Simulation summary

We ran LDA on rhombohedral MoS$_2$ (remark: without LO-TO splitting) and found that its highest phonon wavenumber at q = 0 (without LO–TO splitting) is 470 cm⁻¹. Measurements on MoS2 (P63/mmc) find a highest zone-centre phonon of 470 cm⁻¹ (300 K, infrared reflectivity).

We ran PET-OMAD-S+D3(BJ) (machine-learned potential) on Ga$_4$TeSe$_3$ (P3m1) and found that its lowest Γ-point phonon frequency excluding acoustic modes (imaginary reported as negative) is 24.22 cm⁻¹.

When NbWMo$_2$Se$_8$ (P$\bar{6}$m2) (under uniaxial strain of -0.75% in the [1$\bar{1}$00] direction) is calculated with LDA, the mean density of states in a window of roughly ±0.4 eV centred on E$_F$ is 0.234 states/eV per atom.

When Ba$_5$Ni$_4$CO$_{13}$ (Pm) is calculated with r2SCAN, the largest atomic spin magnetic moment is 1.200 μB.

When Ca2InTaO6 (I4/m) is calculated with MACE-MPA-0 (machine-learned potential), the enthalpy of formation is -2.80 eV per atom.

When zinc-blende GaAs (F-43m) is calculated with PBEsol, the ν$_H$ is 0.243, the empirically estimated Vickers hardness is 6.502 GPa, the longitudinal wave speed c$_L$ in a polycrystal is 4.892 km s⁻¹, the isotropic aggregate V$_S$ is 2.851 km s⁻¹ and the θ$_D$^el is 332.7 K. As measured, GaAs (F-43m) has a Poisson's ratio of 0.244 (isotropic average of measured elastic constants), a microindentation hardness of 721 kgf/mm², a longitudinal speed of sound of 5.2 km/s (293 K), a transverse speed of sound of 3.35 km/s (single crystal, 300 K, piezoelectrically active shear mode) and a Debye temperature of 344 K (0 K).

When Ga$_4$SeS$_3$ (P3m1) (pressure: 2 GPa) is calculated with PBE+D3(BJ), the mean atomic volume is 21.1 Å3/atom.

We ran LDA on a sheet of Hf4ZrS10 (+2% uniaxial strain in its plane, at right angles to a shortest lattice vector) and found that its E$_{strain}$ is 3.489 meV per atom and its uniaxial stress (tension positive) is 1.596 N/m.

We ran PET-MAD-S 1.6 (machine-learned potential) on SiO2 (Fd-3m) and found that its polycrystalline shear modulus in the Voigt-Reuss-Hill approximation is 53.72 GPa, its Young's modulus E in the Hill approximation is 143.8 GPa, its elastic constant C$_{11}$ is 186.2 GPa, its elastic constant C$_{12}$ is 128.6 GPa and its elastic constant C$_{44}$ is 81.42 GPa. Measurements on SiO2 (amorphous, fused quartz) find a Young's modulus of 72.4 GPa. Measurements on SiO2 (amorphous, vitreous) find a shear modulus of 31 GPa (298 K).

When BaCa$_2$PbO (P4/mmm) is calculated with WC, the mean atomic volume is 26.0 Å3/atom.

We ran PET-MAD-S 1.6 (machine-learned potential) on Si$_5$C$_3$ (P$\bar{4}$3m) and found that its enthalpy of formation is 0.13 eV per atom.

We ran SevenNet-0 (machine-learned potential) on Ti$_5$SnAs$_6$ (C2/m) (remark: without LO-TO splitting) and found that its highest phonon wavenumber at q = 0 (without LO–TO splitting) is 259 cm⁻¹.

When GaSc2AlN4 (I4/mmm) (at 6 GPa) is calculated with PBE, the mean atomic volume is 10.2 Å3/atom.

We ran r2SCAN on WRe3STe7 (Pm) and found that its mean density of states in a window of roughly ±0.4 eV centred on E$_F$ is 0.398 states/eV per atom.

We ran HSE06 on La2TiCoO6 (Fm-3m) (remark: doubtful: a missing or small moment may come from starting with too little spin, or none) and found that its magnetic moment per atom is 0.10 μB/atom.

When TiVGe$_2$Si$_2$ (C2) is calculated with PBEsol, the mean atomic volume is 14.0 Å3/atom.